Simulation summary

We ran r2SCAN+rVV10 on YRh [Cmcm] and found that its enthalpy of formation is -0.79 eV per atom. Experimentally, YRh (Pm-3m) has a formation enthalpy of -152.2 kJ/mol (powder, direct synthesis calorimetry at 1473 K).